In4AlSb3P2 (Cm, monoclinic) was studied in HSE03, where its calculated band gap Eg equals 0.54 eV. TiTa2WN4 (P3m1, trigonal) was studied in PET-OMAD-S (machine-learned potential), where its volume equals 10.2 Å³/atom. KVOBr3Cl (P1, triclinic) (+1.5% biaxial strain in the (001) plane) was studied in r²SCAN, where its length of lattice vector b equals 6.835 angstrom, its lattice parameter c equals 7.243 angstrom, its density equals 3.281 g/cm³, its mean NN distance equals 2.279 angstrom, its shortest Br–neighbor distance in the first coordination shell equals 2.430 angstrom and its largest Br–ligand distance in the first coordination shell equals 2.456 angstrom. Within r²SCAN, pyrite-type SnO2 (Pa-3) (-0.5% uniaxial strain along [111]) is found to have a volume of 11.0 Å³/atom. In the lab, unstrained SnO2 (P42/mnm) shows a volume of 11.97 Å³/atom (diffraction). Within LC-ωPBE+SOC, HfTiN2S (I4mm) (-1% biaxial strain in the (001) plane) is found to have a volume of 17.7 Å³/atom. Within r²SCAN, Au3Ag2Sn (R32) (on the lattice of Au3In2Sn) is found to have a mean NN distance of 2.854 angstrom and a ⟨dNN⟩ (Ag site, 6-fold coordination) of 2.835 angstrom. SnPtS2Te2 (P2/m, monoclinic) (-2.4% uniaxial strain along [100]) was studied in r2SCAN+D3(BJ), where its unit-cell edge length a equals 6.003 angstrom, its length of lattice vector b equals 3.868 angstrom, its lattice parameter c equals 6.587 angstrom, its density equals 6.913 g/cm³, its mean NN distance equals 2.534 angstrom and its shortest Te–neighbor distance in the first coordination shell equals 2.687 angstrom. In3AlAs2Sb2 (Pmm2, orthorhombic) was studied in r2SCAN0, where its calculated band gap Eg equals 1.45 eV. La4Cr4SeS (C2/m, monoclinic) was studied in r²SCAN (remark: not the ground state; doubtful), where its volume equals 23.4 Å³/atom. W3MoO8 (Pmm2) was studied in HLE17, where its average electron effective mass equals 0.72 m_0. Au2Tl2I3Br5 (P1, triclinic) (+1.5% biaxial strain in the (001) plane) was studied in DD-r2SCANH, where its calculated band gap Eg equals 1.40 eV. CoPdAg2In (P3m1, trigonal) (+2.4% biaxial strain in the (0001) plane, other dimensions held) was studied in PBEsol, where its lowest optical-branch frequency at the BZ center (negative for an imaginary mode) equals 80.56 cm⁻¹. LaNiO4 (P-1, triclinic) (-2% uniaxial strain along [001]) was studied in PBEsol, where its volume equals 12.7 Å³/atom. Within HSE06, Ca2Pt3Zn (R-3m, rhombohedral) is found to have a calculated band gap Eg of 0.00 eV. KNa2N9 (C2/m, monoclinic) was studied in HSE06, where its average electron effective mass equals 1.14 m_0. Within PBEsol, MgZrTa (Cmme, orthorhombic) is found to have a bulk modulus B of 87 GPa. Within HSE06, BaYPd2Ga2 (P-3m1, trigonal) is found to have an electronic density of states near the Fermi level (within about 0.2 eV) of 0.585 states/eV per atom, a GH of 11.59 GPa, a modulus of elasticity (Hill average) of 32.70 GPa, a single-crystal elastic constant C11 of 100.0 GPa, a single-crystal elastic constant C12 of 55.60 GPa and a single-crystal elastic constant C13 of 47.55 GPa. tungsten semicarbide (I4/mcm, tetragonal) was studied in PET-OMat-S (machine-learned potential), where its lowest optical-branch frequency at the BZ center (negative for an imaginary mode) equals 108.3 cm⁻¹. CuPd2In (Fm-3m) (on the lattice of HfPd2In) was studied in r²SCAN, where its lowest optical-branch frequency at the BZ center (negative for an imaginary mode) equals 68.89 cm⁻¹. Within r2SCAN+D3(BJ), VMoS4 (Amm2, orthorhombic) (remark: without LO-TO splitting) is found to have a top zone-centre optical mode of 422 cm⁻¹. In2BiSbS2 (Cm, monoclinic) (-1% uniaxial strain along [010]) was studied in HSE06+D3(BJ), where its volume equals 27.4 Å³/atom. Within r2SCAN+D3(BJ), Li2LuYSe4 (P2/m, monoclinic) is found to have a ⟨ε∞⟩ of 6.049 and a n∞ (orientational average) of 2.459. Within r2SCAN+rVV10, ordered MoS1.25Se0.75 (Pm, monoclinic) is found to have an enthalpy of formation of -0.81 eV atom⁻¹. Within PBEsol, Ti2NbMo3 (Pm) is found to have a volume of 15.8 Å³/atom. CuBi2MnO6 (C2/m, monoclinic) was studied in PBEsol+SOC (remark: not the ground state), where its largest atomic spin magnetic moment equals 2.699 μ_B and its maximum magnitude of the site-projected orbital moment equals 0.031 μ_B. ordered MgS0.25Se0.75 (Pm-3m, cubic) was studied in HSE06, where its calculated Eg^dir equals 2.800 eV. HfVCS (P-6m2, hexagonal) was studied in PBEsol+SOC, where its electronic density of states near the Fermi level (within about 0.2 eV) equals 0.466 states/eV per atom. Within PBEsol, Na3Ag2AuF6 (C2/m, monoclinic) is found to have an average nearest-neighbor distance around Ag (CN = 2) of 2.057 angstrom and an average nearest-neighbor distance around Au (CN = 2) of 1.985 angstrom. Within HSE06, KCaSb (P4/nmm, tetragonal) is found to have a volume of 39.4 Å³/atom. Within HSE06, Zn5CdO6 (R32) is found to have a calculated band gap Eg of 2.17 eV. NbAu2 (P6/mmm, hexagonal) was studied in optB86b-vdW, where its lowest optical-branch frequency at the BZ center (negative for an imaginary mode) equals 54.58 cm⁻¹. Ta2Nb4Mo3W3 (Cm) was studied in r2SCAN+SOC, where its electronic density of states near the Fermi level (within about 0.4 eV) equals 0.727 states/eV per atom and its mixing energy relative to TaNb2Mo3 and TaNb2W3 in the P2/m structure equals 0.547 meV/atom.